Computed values

In2Ga3AlP6 (space group No. 5) was studied in rSCAN (remark: doubtful: it includes the strain energy of another functional's geometry), where its energy of formation equals -0.5 eV/atom.
Within DFT (PBEsol), SnSi2GeO8 (space group No. 5) (remark: doubtful) is found to have a Poisson's ratio (Hill average) of -0.017.
Within PET-OMat-S (machine-learned potential), CoNiGeSi (space group No. 31) is found to have a shear modulus (Hill average) of 66.49 GPa and a Young's modulus (Hill average) of 175.4 GPa.
Within DFT (PBE), KFe2As2 (space group No. 139) is found to have a lattice constant a of 3.739 Å, a lattice constant c of 14.23 Å, a density of 5.016 g/cm³, a mean distance to the nearest neighbour of 2.554 Å and a shortest distance between two atoms of 2.340 Å. In experiments on it, a = 3.842 Å.
Within DFT (r2SCAN), a W2CO(11-20) slab (space group No. 156) (film 5.9 angstroms in thickness) (remark: doubtful: it includes the strain energy of another functional's geometry) is found to have a surface energy of 1.1 J/m2.
Sn substituting for Sb in In2AlAs2Sb (space group P3m1) (under -1.6% of biaxial strain in the (0001) plane (on the ordered crystal's own axes), 1 in 4) was studied in DFT (PBEsol) (remark: doubtful: the moment doesn't fit the electron count, so bands are partly filled on this k-mesh), where its net spin moment of the cell equals 0.660 μB and its largest spin moment on one atom equals 0.120 μB.
A (010) film of Fe2Co (about 8 Å thick ({110} on the underlying cubic axes), with Mn for the outermost Fe) was studied in DFT (r2SCAN), where its work function equals 4.7 eV.
Within DFT (PBEsol), neutral B at an interstitial site (B_i) in ZrTiSi4 (space group No. 22) (pure-element reservoirs, 36-atom supercell) is found to have a defect formation energy of -0.1 eV.